First-principles data

| Formula | Space group | System | measured | Theory | Remark | Result |
|---|---|---|---|---|---|---|
| cubic Ba3Y2Ge3O12 | Ia-3d | - | - | r2SCAN | - | ΔHf -2.8 eV per atom |
| hexagonal Rb2Hf3Te7 | P63/m | - | - | r2SCAN+rVV10 | - | modulus of rigidity 12 GPa; Young's modulus of elasticity 31 GPa |
| tetragonal Ba3Y2O5Cl2 | I4/mmm | - | - | HSE06 | - | computed smallest direct band-gap energy Eg,dir 5.21 eV |
| cubic Pd6In2B | Fm-3m | - | - | r2SCAN | - | ΔHf -0.5 eV per atom |
| hexagonal BaTe | P63/mmc | - | - | the study of doping limits (r2SCAN+rVV10, against HSE06's band edges) | - | n-type doping limit below the CBM -1.21 eV; p-type Fermi level limit above Ev -0.43 eV |
| rhombohedral Lu6Pt7Cu | R-3 | (10-10) surface plane | - | r2SCAN | - | vacuum work function 3.5 eV |
| monoclinic Ag3Ru2Sb(SO4)6 | C2 | - | - | r2SCAN+U | - | net magnetic moment μ 0.0 μ_B/atom |
| monoclinic K3GePo3 | C2/c | - | - | r2SCAN+rVV10 | - | mass density 5.00 g cm⁻³; formation energy with respect to competing phases -23 meV/atom; cohesive energy 2.81 eV per atom |
| orthorhombic Ca2Si5N8 | Pmn21 | - | - | HSE06 | - | computed smallest direct band-gap energy Eg,dir 4.32 eV; mass density 3.12 g cm⁻³; formation energy with respect to competing phases 37 meV/atom |
| orthorhombic KNiO | Fmmm | - | - | r2SCAN | the magnetic order is undecided | net magnetic moment μ 0.3 μ_B/atom |
| SiTe2 | I-4 | B on Si's site | - | r2SCAN, against HSE06's band edges | - | defect acceptor level above the valence band edge 0.83 eV; deepest defect level measured from the nearest band edge 0.83 eV |
| Ca2AgCd3As4 | Pm | neutral Ca vacancy, Ca-rich | - | r2SCAN | - | E_f 4.5 eV |
| cubic Ni2MnO3 | Fm-3m | - | - | HSE06 | - | computed band gap Eg 2.4 eV |
| monoclinic BaBiTe2F | P21/m | - | - | vdW-DF3-opt2 | - | mass density 6.50 g cm⁻³; formation energy with respect to competing phases 51 meV/atom |
| Au2Ti2Ta2N3 | R-3m | - | - | r2SCAN | - | bulk modulus B0 224 GPa |
| tetragonal CuAlSn2As4 | I-4 | neutral Cu vacancy, Cu-rich conditions | - | r2SCAN | - | E_f 0.8 eV |
| rhombohedral Sr3CaZrO6 | R-3c | - | - | PBEsol ΔSCF, scaled to measurement | - | predicted lowest Ce³⁺ 4f → 5d excitation energy 2.02 eV |
| cubic CoHf2N4 | Fd-3m | - | - | r2SCAN | - | ΔHf -0.8 eV per atom |
| triclinic PbLa7GaAl7O24 | P1 | - | - | HSEsol | - | ΔHf -3.3 eV per atom |
| hexagonal Ni3GaSb | P-6m2 | (0001) surface plane, non-spin-polarized | - | r2SCAN | - | surface energy per unit area 1.6 J/m² |
| orthorhombic Ti2Pt3AuAl14 | Amm2 | - | - | r2SCAN | - | mass density 6.26 g cm⁻³; formation energy with respect to competing phases 20 meV/atom; cohesive energy 4.67 eV per atom; N(EF) 0.34 per eV per atom |
| hexagonal Ti2Ta3W2N8 | P-6m2 | - | - | r2SCAN | - | mass density 12.23 g cm⁻³; cohesive energy 6.93 eV per atom; N(EF) 0.167 per eV per atom |
| hexagonal Sn2Ta3HS6 | P63/mcm | - | - | r2SCAN+rVV10 | - | ΔHf -0.9 eV per atom |
| Hf3AlC2 | P-3m1 | - | - | r2SCAN | - | ΔHf -0.9 eV per atom |
| orthorhombic Ta2W2Co2PbSn | Pmma | (001) surface plane | - | r2SCAN | - | vacuum work function 4.2 eV |
| cubic ZrTe3O8 | Ia-3 | - | - | derived from a search for surface states (r2SCAN) | a learned potential puts a cut that couldn't be used 0.10 J/m² lower; the crystal distorts in a learned potential | fraction of the bulk semilocal band gap retained at the surface 78 % |
| triclinic LaSc(BO3)2 | P-1 | - | - | HSE06 | - | computed band gap Eg 6.7 eV |
| hexagonal LiYO2 | P63/mmc | - | LiYO2 (P21/c): volume 12.87 Å³/atom (diffraction) | HSE06 | - | volume 15 A^3/atom |
| YAg4SnSb2Te8 | C2/m | (121) surface, slab: large | - | BEEF-vdW, on RPBE's structures | - | E_ads(H) from BEEF-vdW 0.28 eV; BEEF-vdW adsorption energy of CO -0.52 eV; ΔE_H* − ΔE_CO* (BEEF-vdW) 0.79 eV |
| orthorhombic MgB2C2 | Cmce | - | - | PBEsol | - | net magnetic moment μ 0.0 μ_B/atom |
| Ni2Nb9S6 | P-62m | (10-10) surface, no spin | - | r2SCAN+rVV10 | - | surface energy per unit area 1.4 J/m² |
| monoclinic Mn8Sb15O29(AsO4) | Pm | - | - | r2SCAN+U | - | highest magnetic moment on any atom 4.20 Bohr magnetons; net magnetization 0.00 T; lowest energy among non-FM spin configurations, referenced to FM -27 meV per magnetic atom |